HSE06@PBE run on 2H-PbI2, 2D sheet, 2 monolayers finished: calculated min. direct gap = 3.104 eV; vs expt.: bulk PbI2 (P-3m1): band gap = 2.3 eV
PBE0@PBE run on alpha-quartz GeO2(0001) (P3121, #152), d_slab = 5.8 Å finished: calculated min. direct gap = 4.564 eV; vs expt.: bulk GeO2 (hexagonal, quartz type, P3121): band gap = 6.6 eV
r²SCAN run on HfZrO4 (Cmmm), (100) surface, 10.2 Å film finished: calculated min. direct gap = 3.095 eV
HSEsol run on GeSi5 (P3m1) finished: calculated min. direct gap = 1.989 eV
LAK run on AlBAs2(11-20) (R3m, #160), d_slab = 12.8 Å finished: calculated min. direct gap = 1.112 eV
GGA-PBEsol run on ordered PbS0.6Se0.4 (Immm, #71) finished: calculated min. direct gap = 0.298 eV
GGA-PBEsol run on ordered W0.5Mo0.5Se2 (C2/m, #12), 2D sheet, 1 layer thick finished: calculated min. direct gap = 1.549 eV; vs expt.: bulk W0.5Mo0.5Se2 (alloy, P63/mmc): smallest direct gap = 1.6 eV (80 K, reflectance)
GGA-PBEsol run on InSb, thin (110)-oriented layer, ca. 9 Å thick, outermost antimony exchanged for arsenic finished: calculated min. direct gap = 0.560 eV
HSE run on SnPt3S8 (P-3m1) finished: calculated min. direct gap = 0.844 eV
PBE0@PBE run on Ca2PbF6(10-10) (P-3m1, #164), d_slab = 6.8 Å finished: calculated min. direct gap = 7.172 eV
HSE06@PBE run on AlGa2PAs2(11-20) (P3m1, #156), d_slab = 4.0 Å finished: calculated min. direct gap = 2.603 eV
GGA-PBE run on ordered Hf0.5Ti0.5O2(001) (P2/c, #13), d_slab = 10.2 Å finished: calculated min. direct gap = 2.188 eV